Cd₂HgSe₃ (cadmium mercury selenide) (P3m1, trigonal); Stillinger-Weber (force field); bulk modulus: 53 GPa
LaZn intermetallic (Pm3̄m, cubic); r2SCAN meta-GGA; bulk modulus: 49 GPa
LiO₆TaTe (Imma, orthorhombic); MACE-MPA-0 (machine-learned potential); bulk modulus: 105 GPa
SmLaCrGa₆ intermetallic (F4̄3m, cubic); PET-OMat-S (machine-learned potential); bulk modulus: 69 GPa
TaMnRhAl intermetallic (F4̄3m, cubic); PET-OMat-S (machine-learned potential); bulk modulus: 210 GPa
MnFePdNi intermetallic (Pmmm, orthorhombic); PET-OMat-S (machine-learned potential); bulk modulus: 90 GPa
InGaAl₂N₄ (indium gallium aluminum nitride) (P4̄m2, tetragonal); r2SCAN meta-GGA; bulk modulus: 188 GPa
RuNi₂Cu intermetallic (Cmmm, orthorhombic); MACE-MPA-0 (machine-learned potential); bulk modulus: 210 GPa
LuSc₂N₃ (lutetium scandium nitride) (Immm, orthorhombic); DFT (PBE); bulk modulus: 188 GPa
CsCl-type MnV; DFT (PBEsol); bulk modulus: 265 GPa
wurtzite BP (P6₃mc, hexagonal); GFN1-xTB (tight binding); bulk modulus: 163 GPa; vs lab value: BP (zinc blende, F-43m): bulk modulus 173 GPa (elastic measurements)
YInN2 (R-3m); DFT (PBE); bulk modulus: 157 GPa
cubic CdCl₃Cs (Pm3̄m, cubic); DFT-LDA; bulk modulus: 41 GPa
hexagonal GaP; DFT (PBEsol); bulk modulus: 85 GPa; vs lab value: GaP (F-43m): bulk modulus 88.7 GPa
Al3P2Sb (P3m1); MACE-MPA-0 (machine-learned potential); bulk modulus: 78 GPa
trigonal Te (P3₂21, trigonal); DFT (PBEsol); bulk modulus: 36 GPa; vs lab value: bulk modulus 23 GPa (measurement temperature between 1 and 300 K)